RbMnGeO4 (Pna21)
functional: PBE+U
atomic volume: 16.4 Å³/atom

TaZrW2C4 (P2/m)
functional: DFT-HSE06
DOS near EF (about ±0.2 eV): 0.264 states/eV per atom

Zn₂HgCdTe₄ (Cm), (001) plane strained biaxially by +1%
functional: PET-OMat-S (machine-learned potential)
atomic volume: 33.3 Å³/atom

CoCl₂ (P3̄m1)
functional: rev-vdW-DF2
VRH shear modulus G: 11.24 GPa
Young's modulus (Voigt–Reuss–Hill average): 29.66 GPa
largest single-site spin moment (m_max): 2.481 μB
energy relative to the R3̄m phase: -0.82 meV atom⁻¹
Voigt-Reuss-Hill Poisson ratio ν_VRH: 0.320
measured: CoCl2 (R-3m): ordered moment 3 μB (for Co, neutron diffraction)

Al₆PtNi₃La (Amm2), at the lattice parameters of LaNi₃PtGa₆
functional: DFT-r2SCAN
DOS near EF (about ±0.4 eV): 0.408 states/eV per atom

La₃Se₄ (R3̄m)
functional: rVV10
bulk modulus B: 35 GPa

BiSnCu₂In (C2/m), at the lattice parameters of InAu₂SnBi
functional: DFT-r2SCAN
DOS near EF (about ±0.2 eV): 0.394 states/eV per atom

CsPdO6Br (P312)
functional: DD-r2SCANH
calculated minimum direct band gap: 3.876 eV

Zn₃Ga₂RuLa₃ (P6̄2m)
functional: PET-OMat-S (machine-learned potential)
VRH shear modulus G: 21.23 GPa
Young's modulus (Voigt–Reuss–Hill average): 56.21 GPa
elastic tensor component C11: 63.47 GPa
elastic tensor component C12: 40.51 GPa
elastic tensor component C13: 46.49 GPa
elastic tensor component C33: 101.6 GPa

Ge₃SiC₄ (P6̄m2)
functional: DFT (LDA)
hole effective mass mh* harmonically averaged over directions: 0.598 mₑ

CuSrBr₄ (I4/mcm)
functional: DFT-r2SCAN
E_form: -1.49 eV atom⁻¹

In₆PAs₅ (R3)
functional: DFT-r2SCAN
atomic volume: 28.0 Å³/atom

SiGe₅O₁₂ (Cm), at 4.5 gigapascals
functional: DFT-PBEsol
calculated minimum direct band gap: 3.674 eV

VMo₃S₂Se₆ (Pm), (001) plane strained biaxially by +1.2%
functional: rev-vdW-DF2
calculated Eg: 0.00 eV

NiSi (C2/m)
functional: DFT-PBEsol
Debye temperature from elastic constants: 566.5 K
measured: NiSi (Pnma): Debye temperature 497 K (single crystal, calorimetric, T^3 term of the low-temperature specific heat)

LuScH2Br4 (P-6)
functional: SevenNet-l3i5+D3(BJ) (machine-learned potential)
VRH shear modulus G: 20.69 GPa
Young's modulus (Voigt–Reuss–Hill average): 52.23 GPa
maximum phonon frequency at Γ (simulation cell): 1498 1/cm
ΔE vs. P6̄m2 order: -4.895 meV atom⁻¹
Voigt-Reuss-Hill Poisson ratio ν_VRH: 0.262

SnGe₃SSe₃ (I4mm)
functional: DFT-PBEsol
E_form: -0.28 eV atom⁻¹

MgZn3STe3 (Amm2), -2% uniaxial strain along [100]
functional: DFT-PBEsol
CBM effective mass: 0.10 mₑ

cubic YKRb₂F₆
functional: DFT-r2SCAN
median optical transition energy: 16.77 eV

Al₄N₂AsSb (P4̄m2), at the lattice parameters of Ga₄N₂AsSb
functional: WC
DOS near EF (about ±0.2 eV): 0.230 states/eV per atom

NiTa₈C₄S₈ (R3̄m), (0001) plane strained biaxially by +0.5%
functional: DFT-PBEsol
DOS near EF (about ±0.4 eV): 0.338 states/eV per atom
spin polarization ratio near the Fermi energy: -7.45 %
largest single-site spin moment (m_max): 0.506 μB
energy relative to the unstrained structure: 0.752 meV atom⁻¹
average in-plane stress (tensile positive): 1.572 GPa

NbK₂Br₂I₄ (I4/mmm)
functional: DFT-PBEsol
remark: without LO-TO splitting
highest Γ-point phonon frequency: 252 1/cm

In₂Sb₂Se₃Te₃ (P2/m)
functional: DFT (LDA)
atomic volume: 27.5 Å³/atom

WIr4 (I4/m), on the lattice of WPt4
functional: vdW-DF-C09
DOS near EF (about ±0.2 eV): 0.886 states/eV per atom

CdCuO2 (I-42d)
functional: DFT-HSE06
largest single-site spin moment (m_max): 0.629 μB

Ga₂ZnBaGe (F222), atomic ordering with I4̄m2 symmetry
functional: DFT-r2SCAN
lattice constant a: 6.453 angstrom
b-axis length: 6.469 angstrom
unit-cell parameter c: 10.64 angstrom
D_calc: 6.205 g/cc
mean NN distance: 2.802 angstrom

NbKO₃ (Amm2)
functional: r2SCAN-L
remark: doubtful
hole effective mass mh* harmonically averaged over directions: 1.716 mₑ

VMgN₂ (P6₃/mmc)
functional: PET-OMat-S (machine-learned potential)
E_form: -1.00 eV atom⁻¹

Li₃SbO₄ (I4/mmm)
functional: DFT-PBEsol
hole effective mass mh* harmonically averaged over directions: 1.222 mₑ
VRH shear modulus G: 84.09 GPa
Young's modulus (Voigt–Reuss–Hill average): 193.6 GPa
elastic tensor component C11: 281.5 GPa
elastic tensor component C12: 71.72 GPa

ZrPt2S4Te2 (C2/m)
functional: r2SCAN+D3(BJ)
E_form: -0.68 eV atom⁻¹

C4Cl6Ge2O4Ru (P21/c), at 4 GPa
functional: HSE06+D3
calculated Eg: 4.30 eV

Pt₃Pd₃Co (R3m)
functional: PBEsol+DMFT
largest long-lived d-shell local moment in the paramagnetic state: 1.581 μB
largest instantaneous d-electron local moment: 1.940 μB
quasiparticle mass renormalization: 2.177